DFT results

We ran MACE-MPA-0+D3(BJ) (machine-learned potential) on H2 Li1 N1 (I$\bar{4}$) and found that its volume is 7.8 Å3/atom. When it is measured, the volume is 8.15 Å³/atom (diffraction). We ran PBE+U on Ca3 Cr2 O6 (I4/mmm) and found that its volume is 12.8 Å3/atom. When As1 Na1 Se1 Te1 (R3m) is calculated with PET-MAD-S 1.6 (machine-learned potential), the volume is 26.0 Å3/atom. We ran PBE on tetragonal calcium tungstate ((001) plane strained biaxially by -1%) and found that its volume is 13.4 Å3/atom. Experimentally, unstrained CaWO4 (I41/a) has a volume of 13.02 Å³/atom (298 K, diffraction). We ran PBEsol on C7 Ta6 Zr1 (R$\bar{3}$m) ((0001) plane strained biaxially by -0.75%) and found that its volume is 11.1 Å3/atom. We ran PBEsol on As3 H2 Na1 O9 (P$\bar{1}$) and found that its volume is 11.7 Å3/atom. Experiment gives As3 H2 Na1 O9 (P-1) a volume of 11.56 Å³/atom (diffraction). We ran PBEsol on TiMn$_{2}$ Laves phase ([1$\bar{1}$00] axis strained uniaxially by +3%) and found that its volume is 12.3 Å3/atom. Experiment gives unstrained TiMn2 (P63/mmc) a volume of 13.38 Å³/atom (diffraction). When Ag7 In1 O4 (C2/m) ((001) plane strained biaxially by +2.25%) is calculated with PET-OMAD-S (machine-learned potential), the volume is 17.4 Å3/atom. When ordered NiGe$_{0.5}$Si$_{0.5}$ (Pmn2$_{1}$) ((001) plane strained biaxially by -1.5%) is calculated with PBE, the volume is 12.8 Å3/atom. When β-strontium disilicide (I4$_{1}$/amd) ([001] axis strained uniaxially by +2.4%) is calculated with PBE, the volume is 23.1 Å3/atom. Experiment gives unstrained SrSi2 (I41/amd) a volume of 22.63 Å³/atom (diffraction). We ran PET-OMat-S (machine-learned potential) on Al2 As1 In1 P2 (P3m1) and found that its volume is 23.5 Å3/atom. We ran r²SCAN on cubic rubidium lead iodide (Pm$\bar{3}$m) and found that its volume is 50.9 Å3/atom. We ran MACE-MPA-0 (machine-learned potential) on ordered AlAs$_{0.8}$Sb$_{0.2}$ (Cm) and found that its volume is 24.4 Å3/atom. When Ir1 La1 Si3 (I4mm) is calculated with MACE-MPA-0 (machine-learned potential), the volume is 18.3 Å3/atom. In experiments on it, the volume is 17.99 Å³/atom (diffraction). We ran MACE-MPA-0 (machine-learned potential) on ordered Sn$_{0.25}$Si$_{0.75}$O$_{2}$ (C2) ((001) plane strained biaxially by +1.5%) and found that its volume is 17.3 Å3/atom. We ran SevenNet-l3i5+D3(BJ) (machine-learned potential) on Al2 In1 N4 Sc1 (Pm) ((100) plane strained biaxially by +1%) and found that its volume is 12.5 Å3/atom. When Ta3NbS10 (P4mm) is calculated with MACE-MPA-0 (machine-learned potential), the volume is 34.8 Å3/atom. We ran r2SCAN+D3(BJ) on ordered AuCl$_{0.5}$Br$_{0.5}$ (P4/mmm) and found that its volume is 20.7 Å3/atom. We ran PBE+D4 on anti-Ruddlesden-Popper Ca$_{4}$Sb$_{2}$O (I4/mmm) ((001) plane strained biaxially by -3%) and found that its volume is 24.4 Å3/atom. In experiments on unstrained Ca4Sb2O (I4/mmm), the volume is 25.53 Å³/atom (diffraction). We ran PET-MAD-S 1.6 (machine-learned potential) on Mo1 P1 Ti1 (Pmn2$_{1}$) ((001) plane strained biaxially by +1.2%) and found that its volume is 14.5 Å3/atom. When NaCl-type cerium monoxide ((111) plane strained biaxially by -1%) is calculated with SevenNet-0 (machine-learned potential), the volume is 15.3 Å3/atom. When Bi1 O6 Sc1 Sr2 (P4/mmm) is calculated with MACE-MPA-0 (machine-learned potential), the volume is 14.7 Å3/atom. When RuSi2 (Fm-3m) is calculated with PET-OMat-S (machine-learned potential), the volume is 15.3 Å3/atom. We ran WC on Ge2 N4 Sn1 (R3m) and found that its volume is 11.4 Å3/atom.